Calculated properties

With LDA, we obtain for Ta substituting for Nb in NbMoS4 [Pmma] (1 in 4) (remark: doubtful) a density of states within about 0.4 eV of the Fermi level of 0.449 states/eV per atom. With EAM (force field), we obtain for W4Ag [Fmmm, No. 69] a lowest optical phonon at the zone centre (negative if imaginary) of 52.67 cm⁻¹. Calculations on neutral copper on the aluminum site (Cu_Al) in Hf2CuAl3 [R-3m, No. 166] (24-atom cell) with PBE yield a mean outward shift of the defect site's first shell of neighbours of -0.048 Å and a largest shift of a host atom of 0.077 Å. Calculations on Al2In4P2As3Sb [P1] with PBE yield a bulk modulus of 55 GPa. With GFN1-xTB (tight binding), we obtain for a neutral S-on-Se antisite in WSSe [R3m] (36-atom cell) a calculated widest gap near the Fermi level of 1.540 eV and a calculated gap between filled and empty levels of 1.540 eV. When WSSe (R3m) is measured, the optical gap is 1.84 eV (film, 1 layer, photoluminescence band centre). With PBEsol, we obtain for the (11-20) face of LiBC (lithium borocarbide) [P63/mmc, No. 194] (4.1 Å film) a calculated band gap of 0.2 eV. Calculations on Hf3Zr4ON6 [P1, No. 1] (far pair) with PBE (remark: doubtful) yield an interaction energy of the pair (negative for attraction) of 0.292 eV. Calculations on TiSnS4 [Imma, No. 74] with PBEsol yield a lowest optical phonon at the zone centre (negative if imaginary) of -120.0 cm⁻¹.